Computed values

| Crystal | Symmetry | System | Theory | Remark | Result | experiment |
|---|---|---|---|---|---|---|
| ZrW2MoN4 | P3m1 | +2% uniaxial strain along [11-20] | DFT-PBEsol | - | volume per atom 10.5 A^3/atom | - |
| hexagonal BN | - | +3% [0001] uniaxial strain | GLLB-SC | doubtful | hole eff. mass (directional harmonic avg.) 1.016 m₀ | - |
| BaMnSb2 | I4/mmm | +1% uniaxial strain along [110] | DFT-PBEsol | - | a 4.404 Å; lattice parameter c 24.00 Å; D_calc 6.218 g/cm^3; mean distance to the closest neighbouring atom 3.000 Å; shortest Ba–neighbor distance in the first coordination shell 3.529 Å; maximum first-shell bond length around barium 3.912 Å | unstrained BaMnSb2 (I4/mmm): a = 4.53, c = 24.34 Å (diffraction) |
| Ba2FeWO6 double perovskite | Fm-3m | ε_biax = -1% in the (001) plane | DFT-PBEsol | - | N(E) within ~0.2 eV of EF 0.228 states/eV per atom; spin polarization around the Fermi energy -100 %; largest local spin magnetic moment μ_spin 3.649 μB; strain energy per atom 1.957 meV/atom; average in-plane normal stress (+ tensile, − compressive) -2.358 GPa | unstrained Ba2FeWO6 (I4/m): ordered moment = 3.49 μB (for Fe, 10 K, neutron powder diffraction) |
| Cd3Zn2S4Se | R3m | - | revPBE+D3(BJ) | - | me* 0.13 m₀ | - |
| CoAgBi4 intermetallic | P21/c | - | BLYP | - | N(E) within ~0.4 eV of EF 0.666 states/eV per atom | - |
| PtAl2 intermetallic | I4/mmm | lattice parameters set to CoAl2 values | DFT-PBE | - | theoretical band-gap energy 0.00 eV | unstrained PtAl2 (Fm-3m): band gap = 0 eV (a metal, no gap) |
| Ba4FeVO8 | Cmmm | - | DFT-r2SCAN | - | total magnetic moment per atom 0.00 μ_B/atom | - |